{"compound": "orthorhombic MgSiN2", "system": "Se-on-N substitution (site 1 of 2), 1-in-16 replacement", "method": "DD-r2SCANH", "calculated widest gap near the Fermi level [eV]": 3.168, "calculated gap between filled and empty levels [eV]": 2.580, "net spin moment of the cell [μB]": 1, "largest spin moment on one atom [μB]": 0.156, "measured": "undoped MgSiN2 (Pna21): band gap = 5.6 eV (X-ray emission and absorption)"}
{"compound": "ZnSiO3 ilmenite", "system": "Ge-on-Si substitution, 1-in-8 replacement", "method": "DFT-r2SCAN", "calculated widest gap near the Fermi level [eV]": 4.487, "calculated gap between filled and empty levels [eV]": 4.487}
{"compound": "Cu2MoSe4", "system": "sheet", "method": "HSE12s", "calculated widest gap near the Fermi level [eV]": 1.627, "calculated gap between filled and empty levels [eV]": 1.627}
{"compound": "zircon ScVO4", "system": "La-on-vanadium substitution, 12.5% La doping", "method": "DFT-HSE06", "calculated widest gap near the Fermi level [eV]": 3.183, "calculated gap between filled and empty levels [eV]": 0.943, "net spin moment of the cell [μB]": 0.000, "largest spin moment on one atom [μB]": 0.000, "measured": "undoped ScVO4 (I41/amd): optical gap = 3.49 eV (77 K, lowest band of the luminescence excitation spectrum)"}
{"compound": "ordered Mg0.5Cd0.5S", "space_group": "P-4m2, tetragonal", "system": "Au-on-Mg substitution, 1-in-8 replacement", "method": "DSH", "remark": "doubtful", "calculated widest gap near the Fermi level [eV]": 1.743}
{"compound": "ordered GaP0.8Sb0.2", "space_group": "R3m, rhombohedral", "system": "Si-on-P substitution (site 2 of 4), 1-in-16 replacement", "method": "DFT-HSE06", "calculated widest gap near the Fermi level [eV]": 0.756, "calculated gap between filled and empty levels [eV]": 0.000}
{"compound": "K2NaInI4", "space_group": "P2/m, monoclinic", "system": "Br-on-I substitution (next to 1 In, 3 K and 2 Na), 12.5% Br doping", "method": "r2SCAN0+SOC", "calculated widest gap near the Fermi level [eV]": 4.249, "calculated gap between filled and empty levels [eV]": 4.249}
{"compound": "Rb2MgCdF6", "space_group": "P4/mmm", "system": "neutral Rb vacancy, 40-atom cell", "method": "DFT-HSE06", "calculated widest gap near the Fermi level [eV]": 6.387, "calculated gap between filled and empty levels [eV]": 0.000, "largest spin moment on one atom [μB]": 0.113}